Calculated properties

At the DFT (r2SCAN) level, ε-CoSi shows a longitudinal speed of sound in a polycrystal of 7.885 km/s, a transverse speed of sound in a polycrystal of 4.388 km/s and an elastic Debye temperature of 661.7 K. As measured, CoSi (P213) has a Debye temperature of 625 K (single crystal, from elastic constants, from measured low-temperature elastic constants).
At the DFT (PBE) level, Tl$_3$F$_2$Br (space group P-6m2) (remark: without LO-TO splitting) shows a highest zone-center phonon of 208 cm-1.
According to DFT (PBE), Na$_2$TaNbO$_6$ (space group R3) (remark: doubtful: the k-points may have missed a band edge, or a crossing of bands) has an electron effective mass of 2.92 m_e.
At the PBE+U level, Pb$_2$VO$_2$F$_5$ (space group P-1) shows a lattice constant a of 5.995 Å, a lattice constant b of 7.361 Å and a lattice constant c of 8.202 Å. In experiments on it, a = 5.668, b = 7.349, c = 8.315 Å (single crystal, 100 K, single-crystal X-ray diffraction, on the paper's own axes).
According to RPBE, a two-dimensional structure of ZrMoS$_4$ (under an in-plane biaxial strain of +1%) has a work function of 6.06 eV.
At the r2SCAN+rVV10 level, 1T-HfS$_2$ (space group P-3m1) shows a theoretical band gap of 1.35 eV. When it is measured, the band gap is 2.0 eV (indirect).
At the DFT (PBEsol) level, Ni$_3$O$_4$ spinel (ε$_{biax}$ = +2% in the (001) plane) shows a lowest optical phonon at the zone centre (negative if imaginary) of 165.2 cm⁻¹.
According to PBE+U, EuHfSSe$_2$ (space group Pnma) has a lattice constant a of 7.471 Å, a lattice constant b of 9.731 Å and a lattice constant c of 6.949 Å.